Calculated properties

Crystal & Space group & System & Theory & Remark & Result & measured \\
\hline
Y2Ir3Cu & R-3m & - & r2SCAN meta-GGA & - & energy of formation -0.73 eV per atom & - \\
wurtzite BAs & - & (10-10) biaxial strain, ε = +1% & HSE06 hybrid DFT & - & calculated smallest direct gap 2.925 eV & unstrained BAs (F-43m): smallest direct gap = 4.12 eV (298 K, ellipsometry) \\
Mn2AlSi & I4mm & - & r2SCAN meta-GGA & - & energy of formation -0.04 eV per atom & - \\
WCo2Ga & P4/mmm & - & r2SCAN meta-GGA & - & density of states within about 0.4 eV of the Fermi level 0.556 states/eV per atom & - \\
Sn5Ge2Si3 & Imm2 & -0.8% biaxial strain in the (100) plane & r2SCAN meta-GGA & - & lattice constant a 4.278 Å; lattice constant b 4.242 Å; lattice constant c 30.22 Å; density 4.984 g/cm³; mean distance to the nearest neighbour 2.573 Å; shortest distance from Si to its first shell of neighbours 2.451 Å & - \\
hafnium nitride Hf3N & #182 & - & r2SCAN meta-GGA & without LO-TO splitting & top optical phonon 528 cm⁻¹ & - \\
strontium zinc copper arsenide Sr2ZnCuAs2 & #187 & - & SCAN & - & energy of formation -0.82 eV per atom & - \\
Hf-Ti-Li compound HfTiLi & #129 & - & DFT (PBEsol) & - & energy of formation 0.17 eV per atom & - \\
1T-TiSe2 & #164 & +2.4% axial strain along [1-100] at fixed cross-section & rVV10 & - & lowest optical phonon at the zone centre (negative if imaginary) 109.4 cm⁻¹ & - \\
Gd-Pd-In compound GdPd2In & #225 & - & WC & - & net moment 1.79 μB per atom & - \\
Hg5Se4Te & #160 & uniaxial [0001] strain of -1.2% & Stillinger-Weber (force field) & - & energy relative to the unstrained cell 0.727 meV/atom; uniaxial stress, positive in tension -0.660 GPa & - \\
barium zinc oxide BaZnO2 & #152 & -3% axial strain along [1-100] at fixed cross-section & rigid-ion Morse (force field) & without LO-TO splitting & top optical phonon 757 cm⁻¹ & - \\
Be-V compound Be2V & #194 & keeping the Be2Mo lattice & r2SCAN meta-GGA & - & mean distance to the nearest neighbour 2.317 Å; mean distance from the V site to its 16 nearest neighbours 2.633 Å & - \\
scandium iron oxide ScFeO3 & #167 & - & r2SCAN meta-GGA & - & energy of formation -2.54 eV per atom & - \\
Zn2Ge2P3Bi & #5 & - & HSE06 hybrid DFT & - & calculated smallest direct gap 1.170 eV; hole mass (harmonic mean over directions) 0.239 m_e & - \\
Ga5NPAs3 & #8 & - & GFN1-xTB (tight binding) & - & shear modulus (Hill average) 34.67 GPa; Young's modulus (Hill average) 87.98 GPa; Poisson's ratio (Hill average) 0.269; Vickers hardness (empirical estimate) 5.234 GPa; longitudinal speed of sound in a polycrystal 4.739 km/s; transverse speed of sound in a polycrystal 2.664 km/s & - \\
Ba-Pt-Zn compound BaPt2Zn2 & #139 & under +2.25% shear between [100] and [001] & r2SCAN meta-GGA & - & lowest optical phonon at the zone centre (negative if imaginary) 63.82 cm⁻¹ & - \\
Mo-Co compound MoCo & #123 & - & r2SCAN meta-GGA & - & calculated band gap 0.00 eV & - \\
magnesium tin bromide MgSnBr6 & #148 & (0001) biaxial strain, ε = +3% & r2SCAN meta-GGA & - & volume 30.1 Å³ per atom & - \\
Cu3AsS4 & #215 & - & r2SCAN+SOC & - & calculated band gap 0.00 eV & Cu3AsS4 (phase not stated): band gap = 1.24 eV (298 K) \\
Pb3Sn2SeTe4 & #107 & - & HSE06 hybrid DFT & - & volume 32.8 Å³ per atom & - \\
AuBGeO4 & #82 & - & MACE-MPA-0+D3(BJ) (machine-learned potential) & - & volume 12.5 Å³ per atom & - \\
Ni & Pm-3n & - & HSE06 hybrid DFT & - & density of states within about 0.2 eV of the Fermi level 0.126 states/eV per atom; spin polarisation near the Fermi level 77.28 %; largest spin moment on one atom 1.107 μB & Ni (Fm-3m): ordered moment = 0.62 μB (for Ni, neutron scattering) \\
Sr-Mg-Sn compound SrMg2Sn2 & #139 & uniaxial [110] strain of +2.4% & r2SCAN meta-GGA & - & volume 28.4 Å³ per atom & - \\
In3GaAl2As6 & Pmm2 & - & PET-OMAD-S (machine-learned potential) & - & bulk modulus 59 GPa & - \\
Y2PtAg & Amm2 & - & BLYP & doubtful: it includes the strain energy of another functional's geometry & energy of formation -0.91 eV per atom & - \\
PbSiS2Se2 & #5 & - & DFT-LDA & doubtful: it relaxed to a cell whose proportions differ from the given one's by over 8% & shear modulus (Hill average) 11.85 GPa; Young's modulus (Hill average) 30.38 GPa; Poisson's ratio (Hill average) 0.282; longitudinal speed of sound in a polycrystal 2.782 km/s; transverse speed of sound in a polycrystal 1.532 km/s & - \\
Mg-Rh-Ag compound Mg3RhAg2 & #123 & - & DFT-LDA & - & elastic constant C33 108.4 GPa; elastic constant C44 65.79 GPa; Poisson's ratio (Hill average) 0.298; longitudinal speed of sound in a polycrystal 4.758 km/s; transverse speed of sound in a polycrystal 2.550 km/s; elastic Debye temperature 336.4 K & - \\
Ti-Ru compound Ti5Ru3 & #123 & - & HSE06 hybrid DFT & - & energy of formation -0.75 eV per atom & - \\
titanium carbide TiC & #139 & - & r2SCAN meta-GGA & - & density 4.906 g/cm³; mean distance to the nearest neighbour 2.164 Å; lattice constant a 3.060 Å; lattice constant c 4.329 Å; mean distance from the C site to its 9 nearest neighbours 2.463 Å & TiC (cubic, Fm-3m): density = 4.9 g/cm³ \\
Pb4SnSSe4 & #160 & - & DFT-LDA & - & volume 27.2 Å³ per atom & - \\
Mg-Y-Ir-Ga compound MgYIr2Ga2 & #164 & (0001) biaxial strain, ε = -1% & DFT (PBEsol) & - & lowest optical phonon at the zone centre (negative if imaginary) 72.41 cm⁻¹ & - \\